compound & space group & system & functional & remark & result & lab value \\
\hline
Al3CuNiRh & Amm2 & - & SCAN & - & density of states within about 0.2 eV of the Fermi energy 0.315 states/eV per atom & - \\
Ba2O6SnTi & Fm-3m & -2% biaxial strain in the (001) plane & LDA & - & computed energy gap 2.79 eV & - \\
Al2As3Ga2N & Amm2 & - & GGA-PBEsol & - & volume per atom 19.3 A^3/atom & - \\
Sb2SeTe2 & - & sheet, +3% uniaxial strain along a shortest lattice vector, other dimensions held & GGA-PBEsol & - & electron affinity (EA) 4.56 eV & - \\
AlB2-type B2V & - & -1% biaxial strain in the (0001) plane & GGA-PBEsol & - & density of states within about 0.2 eV of the Fermi energy 0.396 states/eV per atom; mean Fermi velocity ⟨vF⟩ 5.056 10⁵ m/s; E(ε) − E(0) 3.694 meV atom⁻¹; direction-averaged in-plane stress σip (positive for tension) -7.916 GPa & - \\
Co3Fe3Si2 & R3m & -4.5% biaxial strain in the (0001) plane & PBE+D2 & - & highest spin magnetic moment among all atomic sites 2.663 μ_B & - \\
ordered Sc0.5In0.5N & R-3m & at 12 GPa & GGA-PBEsol & - & volume per atom 11.2 A^3/atom & - \\
ordered Si0.5Sn0.5 & Pmma & +0.75% biaxial strain in the (001) plane & GGA-PBE & - & unit-cell parameter a 4.242 Å; length of lattice vector b 4.333 Å; c 6.084 Å; density 4.360 g/cm³; average nearest-neighbor distance ⟨dNN⟩ 2.550 Å; shortest Sn nearest-neighbour distance 2.633 Å & - \\
PbSe & - & free-standing 2D crystal, -1% uniaxial strain in its plane, at right angles to a shortest lattice vector & LDA & - & computed lowest direct band-gap energy E_dir 1.094 eV & - \\
NiAs-type NiTe & P63/mmc & -1% biaxial strain in the (0001) plane & LDA & - & lowest q = 0 optical phonon frequency ν_opt (minus sign if imaginary) 113.7 cm^-1 & - \\
HfS3 & P21/m & +1.5% biaxial strain in the (001) plane & LDA & - & electron effective mass 0.60 mₑ & - \\
Bi2O2Te & I4/mmm & - & GGA-PBEsol & - & volume per atom 19.9 A^3/atom & - \\
SiO2 & P6222 & +1.5% uniaxial strain along [1-100] & AM05 & doubtful & reciprocal of the direction-averaged inverse hole effective mass 2.498 mₑ & - \\
Hf5N6Sn & C2/m & +1.2% biaxial strain in the (010) plane & GGA-PBEsol & - & volume per atom 12.2 A^3/atom & - \\
Ag & Fm-3m & +1% uniaxial strain along [001] & SCC-DFTB (tight binding) & - & volume per atom 19.3 A^3/atom & unstrained Ag (Fm-3m): volume 17.06 Å³/atom (diffraction) \\
AlC2Ta & P3m1 & - & GGA-PBEsol & - & E_form 0.09 eV atom⁻¹ & - \\
GaN4Sc2Y & I4/mmm & -2% biaxial strain in the (100) plane & GGA-PBEsol & - & volume per atom 11.4 A^3/atom & - \\
In2MgO6Zn2 & R3m & +1.6% biaxial strain in the (0001) plane & MACE-MPA-0+D3(BJ) (machine-learned potential) & - & E(ε) − E(0) 5.537 meV atom⁻¹; direction-averaged in-plane stress σip (positive for tension) 4.131 GPa & - \\
As2O3 & P-3m1 & - & PW91 & - & volume per atom 12.2 A^3/atom & As2O3 (P21/c): volume 15.74 Å³/atom (diffraction) \\
α-P2W & - & - & PBEsol+SOC & - & density of states within about 0.2 eV of the Fermi energy 0.279 states/eV per atom & - \\
Hf4SSeTe6 & - & sheet, on the lattice of Mo4SSeTe6 & GGA-PBE & doubtful & work function Φ 4.43 eV & - \\
K2CuAsCl6 & Fm-3m & - & GGA-PBEsol & - & E_form -1.21 eV atom⁻¹ & - \\
TlSe-type InS2Tl & - & - & GGA-PBEsol & without LO-TO splitting & highest optical phonon frequency at Γ 330 cm^-1 & - \\
ordered Mg0.5Cd0.5Te & P-4m2 & - & GW (G0W0 from PBE) & - & computed lowest direct band-gap energy E_dir 2.501 eV & - \\